Calculated properties

formula	symmetry	case	functional	result	observed
NbAs (110) surface	No. 109	8.5 Å thin film	optB88-vdW	computed band gap 0.00 eV	bulk NbAs (I41md): band gap = 0 eV (a metal, no gap)
Sc2YN3	No. 164	substitutional C on the N site (site 3 of 3), doped with 16.7% carbon	DFT (PBEsol)	computed electronic gap between occupied and empty levels 0.000 eV	-
Au3Bi3In2Sn	P3m1	-	revTPSS	computed band gap 0.00 eV	-
TaW3Ag	Cm	(010) surface, 6.8 Å film	DFT (PBE)	work function φ 4.87 eV	-